Calculated properties

Calculations on tetragonal CoAg (P4/mmm) with MACE-MPA-0 (machine-learned potential) (remark: doubtful: the cell and its end members may not have kept one structure) yield a ΔE_mix vs. Fm-3m Ag and Fm-3m Co of 468.7 meV per atom. With GGA-PBEsol, we obtain for a (001)-oriented slab of zirconia (ZrO2) (≈8 Å thick, Zr → Ge substitution at the outermost Zr sites) an IP of 7.03 eV. With r²SCAN, we obtain for a (11-20) film of MgSe (about 8 Å thick, with Te for the outermost Se) a calculated energy band gap of 3.31 eV. With GGA-PBE, we obtain for BC8 germanium a DOS near EF (about ±0.4 eV) of 0.181 states/eV per atom. With MACE-MPA-0 (machine-learned potential), we obtain for a neutral Hf-on-Ga antisite in Hf5Ga3 (P63/mcm) (32-atom cell, Ga-rich) a formation energy of 3.03 eV. Experiment gives bulk SnO2 (rutile, P42/mnm) a band gap of 3.7 eV (0 K). Calculations on a (0001) slab of trigonal tin dioxide (SnO2) (P3_221) (film thickness 8.3 Å) with GGA-PBEsol yield a calculated direct gap Eg,dir of 1.889 eV. With PBE+D3, we obtain for the (110) surface of LiSi2N3 (Cmc21) (13.7 Å film) a conduction band minimum below the vacuum level of 1.80 eV. Calculations on Zr incorporated on the Ti sublattice (Zr_Ti) (site 2 of 3) in orthorhombic TaTi3Si3Ge (Pmm2) (ε_biaxial = -1.2%, strain plane (001) in the ordered-cell basis, Zr doping level 16.7%) with GGA-PBEsol yield a length of lattice vector a of 3.533 angstrom, a unit-cell parameter b of 4.367 angstrom, a cell parameter along the c axis of 7.714 angstrom, an average of the 12 shortest interatomic distances from the doping site of 2.827 angstrom and a relative variation of the volume per atom of 1.405 %. Experiment gives Cu2O (cuprite, Pn-3m) an electron affinity of 3.2 eV. Calculations on a (111) slab of cuprite (cuprous oxide) (film thickness 7.3 Å) with GGA-PBE yield a conduction band minimum below the vacuum level of 4.23 eV. Measurements on GaN (P63mc) find a static permittivity of 8.9 (wurtzite). Calculations on wurtzite gallium nitride (P6_3mc) with GGA-PBEsol yield a static relative permittivity of 10.5. With SevenNet-l3i5 (machine-learned potential), we obtain for a (010) slab of orthorhombic SnGeSi4 (Imm2) (4.0 Å layer with hydrogen surface passivation) a surface energy referenced to the bulk and molecular H2 of 0.245 J/m^2. With GGA-PBE, we obtain for a (11-20) slab of rhombohedral sodium niobate (NaNbO3) (R3c) (film thickness 8.1 Å) a conduction band minimum below the vacuum level of 4.33 eV. With GGA-PBE, we obtain for a (100) slab of CrB-type yttrium monosilicide (Cmcm) (film thickness 8.6 Å) a surface energy per unit area of 1.61 J/m^2. With GGA-PBE, we obtain for Ga5Al3N3Sb5 (P3m1) (remark: doubtful: it includes the strain energy of another functional's geometry) a ΔEf of 0.07 eV per atom. Calculations on a (110) slab of tetragonal Ti2MnCo (P4/mmm) (film thickness 4.2 Å) with SevenNet-l3i5 (machine-learned potential) yield a surface energy per unit area of 2.01 J/m^2. Calculations on a neutral Hf vacancy defect (v_Hf) (site 1 of 2) in orthorhombic Hf2Ti2NbN5 (Imm2) (50-atom supercell, elemental reference states) with r²SCAN (remark: doubtful: it includes the strain energy of another functional's geometry) yield a formation energy of 1.87 eV.